DFT results

According to PBEsol, MgZnS2 (Cm) has a hole mass (harmonic mean over directions) of 0.554 m_e.
At the LDA level, cubic CdCuAl4O8 (F-43m, cubic) ((001) in-plane biaxial strain of +2%) shows a density of states within about 0.4 eV of the Fermi level of 0.249 states/eV per atom, a spin polarisation near the Fermi level of -69.13 % and a largest spin moment on one atom of 0.578 μB.
According to PBE, BaGeCO (P3m1) (remark: doubtful: it includes the strain energy of another functional's geometry) has a formation energy of 0.1 eV per atom.
According to PBEsol, NaLiCu2Se2 (Immm) has a volume of 25 Å³ per atom.
At the LDA level, cubic HfMoSi (F-43m, cubic) shows a density of states within about 0.2 eV of the Fermi level of 0.794 states/eV per atom and a mean Fermi velocity of 2.475 10⁵ m/s.
When K2CaC2O6 (R-3m) is measured, the volume is 13.76 Å³/atom (diffraction). According to SCAN, rhombohedral K2CaC2O6 (R-3m, rhombohedral) has a volume of 14 Å³ per atom.
In the lab, Ta (P-421m) shows a volume of 18.34 Å³/atom (diffraction). At the PBE level, face-centered cubic Ta shows a volume of 19 Å³ per atom.
According to LDA, orthorhombic FeTeSe (Pmn21, orthorhombic) ((001) in-plane biaxial strain of +2%) (remark: doubtful: the gap is so narrow that the bands may be crossed or inverted) has a theoretical smallest direct gap of 0.485 eV.
At the rigid-ion Morse (force field) level, cubic Mg2ZrSnO6 (Fm-3m, cubic) shows a lowest optical phonon at the zone centre (negative if imaginary) of -245.1 cm⁻¹.
According to PBE, Si3Ge5 (P-43m) (+1% biaxial strain in the (001) plane, other dimensions held) has an energy relative to the unstrained cell of 2.382 meV/atom and a mean in-plane stress, positive in tension of 1.651 GPa.
According to PET-MAD-S 1.6 (machine-learned potential), tetragonal Ba2ZrTiO6 (P4mm, tetragonal) ((001) in-plane biaxial strain of +3%) has a volume of 15 Å³ per atom.
According to r²SCAN, orthorhombic LaYHf2O7 (Imma, orthorhombic) has an electron effective mass of 0.72 electron masses.
As measured, Ga0.5In0.5P (alloy, F-43m) has a band gap of 1.9 eV (298 K, direct, random alloy (disordered Ga/In)). According to HSE06, CuAu-type InGaP2 has a theoretical smallest direct gap of 1.613 eV.
According to PBE, orthorhombic Zn2GaAl3 (Pmmm, orthorhombic) (pressure: 3 GPa) has a density of states within about 0.2 eV of the Fermi level of 0.372 states/eV per atom.
According to PBE, monoclinic ZrWSe4 (Pc, monoclinic) has a volume of 23 Å³ per atom.
Experiment gives CdGeAs2 (I-42d) a highest zone-centre phonon of 274 cm⁻¹ (at room temperature, by Raman scattering, on a slice of an ingot). At the PET-OMat-S (machine-learned potential) level, chalcopyrite CdGeAs2 (I-42d) (remark: without LO-TO splitting) shows a highest zone-center phonon of 246 cm⁻¹.